Computed values

tetragonal La<sub>2</sub>RhNiB<sub>2</sub>N<sub>2</sub> (P-4m2) | HSE06 | calculated VBM–CBM gap 0.00 eV
cubic LaMn<sub>7</sub>O<sub>12</sub>, at a pressure of 6 GPa | r2SCAN | lattice parameter along the a axis 7.394 Å | ρ<sub>calc</sub> 5.878 g/cm³ | average nearest-neighbor distance 1.972 Å | distance from lanthanum to the closest atom in its first coordination shell 2.632 Å | maximum distance from La to its first-shell neighbors 2.632 Å | relative volume change -2.701 %
InWN3 (Pmc21), +3% biaxial strain in the (001) plane | PBEsol (remark: doubtful) | lattice parameter along the a axis 3.677 Å
tetragonal Ti<sub>3</sub>Pd<sub>5</sub> (P4/mmm) | EAM (force field) (remark: doubtful: it relaxed to a cell whose proportions differ from the given one's by over 8%) | mean atomic volume 16.4 Å³ per atom
cubic Mg<sub>4</sub>SiGeO<sub>8</sub> (F-43m), +1.5% (001) biaxial strain | PET-OMAD-S (machine-learned potential) | mean atomic volume 10.0 Å³ per atom
orthorhombic NiCuAl<sub>2</sub> (Imm2), +1% (001) biaxial strain | PET-OMat-S (machine-learned potential) | mean atomic volume 13.1 Å³ per atom
hexagonal Ti<sub>2</sub>InN (P6<sub>3</sub>/mmc), +1.6% (10-10) biaxial strain | WC | DOS near E<sub>F</sub> (about ±0.2 eV) 0.552 states/eV per atom
tetragonal YNbS<sub>4</sub> (I4<sub>1</sub>/a) | MACE-MPA-0+D3(BJ) (machine-learned potential) | lowest optical phonon frequency at Γ (imaginary shown as negative) 37.25 cm⁻¹
rhombohedral TiV<sub>3</sub>Te<sub>8</sub> (R-3m), uud state | r2SCAN+D3(BJ) | net spin moment 0.14 μB/atom
monoclinic C<sub>3</sub>H<sub>9</sub>ClSn (P2<sub>1</sub>/m), at a pressure of 4 GPa | HSE06+D3 | calculated minimum vertical band gap 6.403 eV
trigonal PtAl<sub>5</sub> (P-3m1) | MN12-SX | calculated VBM–CBM gap 0.00 eV
rhombohedral NaLuTe<sub>2</sub> (R-3m) | PBEsol | lattice parameter along the a axis 4.288 Å | cell length c 22.36 Å | ρ<sub>calc</sub> 6.340 g/cm³ | average nearest-neighbor distance 3.054 Å
cubic MnGa<sub>4</sub> (Im-3m), +1.5% shear, axes [110] and [001] | v2-sregTM (remark: not the ground state) | net spin moment 0.16 μB/atom
cubic ZrMo<sub>2</sub>Mn (F-43m) | PET-OMat-S (machine-learned potential) | mean atomic volume 15.8 Å³ per atom
rhombohedral Pt<sub>3</sub>PdTe<sub>8</sub> (R-3m), lattice parameters set to Pt<sub>3</sub>PdSe<sub>8</sub> values | r2SCAN+D3(BJ) | average nearest-neighbor distance 2.638 Å | average Te-site bond length (3 nearest neighbors) 2.640 Å
Ti4C3 (R-3m) | mBEEF | DOS near E<sub>F</sub> (about ±0.2 eV) 0.439 states/eV per atom
orthorhombic InGaPSb (P222<sub>1</sub>), +3% (001) biaxial strain, out-of-plane dimension fixed | PET-OMat-S+D3(BJ) (machine-learned potential) | E<sub>strain</sub> 17.71 meV per atom | mean biaxial stress (tension positive) 3.252 GPa
BiNbO4 (Cmc21), +2% uniaxial strain along [010], other dimensions held | HSE06 | calculated minimum vertical band gap 3.925 eV [experiment: unstrained BiNbO4 (P-1): band gap 3.36 eV (powder, diffuse reflectance)]
tetragonal PuGe<sub>3</sub> (P4/mmm) | r2SCAN-L | calculated VBM–CBM gap 0.00 eV
cubic perovskite BaMoO<sub>3</sub> | PBEsol | spectral reflectance at 589 nm 74.70 % | real refractive index (589 nm) 0.165 | absorption index k at 589 nm 1.121 | real refractive index (193 nm) 2.272 | absorption index k at 193 nm 0.664
Ba3Y4O9 (R3), -2% biaxial strain in the (10-10) plane | PBEsol | mean atomic volume 16.3 Å³ per atom
monoclinic Zr<sub>3</sub>Ti<sub>2</sub>VNi<sub>2</sub> (C2) | SG4 | mean atomic volume 16.3 Å³ per atom
orthorhombic WCrNi<sub>6</sub> (Pmm2) | HSE06 | DOS near E<sub>F</sub> (about ±0.4 eV) 0.407 states/eV per atom | largest local magnetic moment (spin contribution) 3.133 μB
tetragonal LaMnGe (P4/nmm), uniaxially strained by -1% along [001] | HSE06 | net spin moment 1.26 μB/atom
rhombohedral Pb<sub>3</sub>Zn<sub>2</sub>SeTe<sub>4</sub> (R3m) | LDA (remark: doubtful: it includes the strain energy of another functional's geometry) | formation energy -0.28 eV atom⁻¹
tetragonal Ga<sub>4</sub>As<sub>3</sub>Sb (P-4m2) | HSE06 | calculated VBM–CBM gap 0.99 eV [experiment: GaAs0.75Sb0.25 (alloy, F-43m): band gap 1.08 eV (film, 300 K, photoemission)]
tetragonal BaCrO<sub>4</sub> (I4<sub>1</sub>/a), at a pressure of 2.5 GPa | PBEsol | m<sub>h</sub>* (harmonic average over directions) 2.155 m_0
monoclinic La<sub>6</sub>BiSbS<sub>6</sub> (Cm) | MACE-MPA-0 (machine-learned potential) | bulk modulus K 41 GPa
tetragonal Ca<sub>2</sub>NbO<sub>4</sub> (I4/mmm) | HSE06 | formation energy -2.79 eV atom⁻¹
hexagonal YbAu<sub>2</sub> (P6/mmm) | PBEsol | bulk modulus K 79 GPa
orthorhombic Na<sub>2</sub>Pt<sub>3</sub>O<sub>4</sub> (Immm) | r2SCAN | m<sub>h</sub>* (harmonic average over directions) 0.443 m_0
cubic CoRhAl (F-43m) | r2SCAN | formation energy -0.16 eV atom⁻¹